Calculated properties

According to r²SCAN+D3(BJ), Bi2TeSe2 [C2/m] has a heat of formation of -0.39 eV atom⁻¹. In the lab, Bi2TeSe2 (R-3m) shows a formation enthalpy of -128 kJ/mol.
According to PET-MAD-S 1.6 (machine-learned potential), GaIn4As5 [Cm] (remark: without LO-TO splitting) has a highest Γ-point phonon frequency of 236 cm⁻¹. As measured, In0.8Ga0.2As (alloy, F-43m) has a highest zone-centre phonon of 250 cm⁻¹ (far-infrared reflectivity).
According to HSEsol, ZrVLi [P4/nmm] (pressurized to 2.5 GPa) has a calculated VBM–CBM gap of 0.00 eV.
At the WC level, La3AgAl3Ge2 [P-62m] shows a near-Fermi-level density of states (DOS, window half-width ≈ 0.2 eV) of 0.501 states/eV per atom.
According to mBEEF, NaTaF6 [P42/mcm] has a hole effective mass (harmonic mean over directions) of 4.736 m_0.
According to GGA-PBEsol, SrGa2B2O7 [R32] (remark: doubtful) has a hole effective mass (harmonic mean over directions) of 7.340 m_0.
According to PET-OMAD-S (machine-learned potential), MgTl2SnS4 [I-42m] has a cell volume per atom of 24.3 Å3/atom.
At the MACE-MPA-0 (machine-learned potential) level, Ta2TiSi3C6 [P3m1] ([0001], [11-20] shear strain component = +1.2%) (remark: without LO-TO splitting) shows a highest Γ-point phonon frequency of 691 cm⁻¹.
At the r2SCAN meta-GGA level, InAl3N2As2 [Cm] (in the GaAl3N2As2 lattice) (remark: doubtful: two programs disagree under PBEsol) shows a mean distance between the In site and its first-shell neighbors of 2.173 Å.
According to r2SCAN meta-GGA, Ba2LaNbO6 [R-3] (-0.8% equibiaxial strain in (0001)) has an ε_zz (z normal to the (0001) plane) of 0.903 %.
At the PBEsol+D3(BJ) level, SrHg2Ge2 [I4/mmm] (in the SrHg2In2 lattice) shows a near-Fermi-level density of states (DOS, window half-width ≈ 0.2 eV) of 0.332 states/eV per atom.
According to HSE06 hybrid DFT, RbAgBr2 [P4/nmm] has a calculated VBM–CBM gap of 2.92 eV.
According to r2SCAN meta-GGA, Be2Zn4S2TeSe3 [C2] has a hole effective mass (harmonic mean over directions) of 0.359 m_0.
According to GGA-PBEsol, CdAg2SnTe4 [I-42m] has a cell volume per atom of 32.8 Å3/atom.
According to r2SCAN meta-GGA, NiCu6Zn [P4/mmm] has an electron-phonon resistivity at 300 K of 4.1 μΩ-cm.
At the v2-sregTM level, GaBiSe [P2_1/m] (in the AlBiSe lattice) shows a calculated lowest direct bandgap of 0.599 eV.